DFT results

Compound; Space group; Case; Functional; Result; measured
ZrNbN; P4/nmm; spin-orbit: if heavy; anisotropic Eliashberg theory in r2SCAN; superconducting temperature by anisotropic Eliashberg theory in r2SCAN, with any correction for spin-orbit coupling 8.6 K; -
delafossite copper scandium oxide; No. 166; temperature: 300, grain: 20; r2SCAN+U; lattice thermal conductivity along c at 300 K by the Boltzmann equation in r2SCAN+U 31.55 W/(m K); -
Cu2BaO4; No. 65; (021) slab; r2SCAN+rVV10; surface energy 0.52 J/m²; -
HfCuTlS3; No. 63; temperature: 900, carriers: electrons, doping: 19; DFT-r2SCAN; longitudinal modulus, as AMSET was given it 87 GPa; -
hafnia (HfO2); No. 62; -; DFT-r2SCAN; "shear modulus 95 GPa; Young's modulus 243 GPa"; "HfO2 (P21/c): shear modulus 109.2 GPa (powder, sonic resonance at room temperature); HfO2 (monoclinic, P21/c): Young's modulus 240 GPa (298 K)"
RbIrTaO6; Imm2; -; DFT-r2SCAN; theoretical band gap 0.35 eV; -
orthorhombic cesium perrhenate; -; -; DFT-HSE06; theoretical least direct gap 6.05 eV; -
copper hydride (CuH); No. 216; -; HSE06+D3; volume 7.6 Å³ per atom; CuH (P63mc): volume 8.36 Å³/atom (diffraction)